Benchmark for BaTi6O13 (P-1)

Volume: calculated: r2SCANh 11.42 Å³/atom; r2SCAN+U 11.55 Å³/atom; HSE06 hybrid DFT 11.46 Å³/atom; r2SCAN meta-GGA 11.51 Å³/atom | measured: 11.44 Å³/atom (diffraction)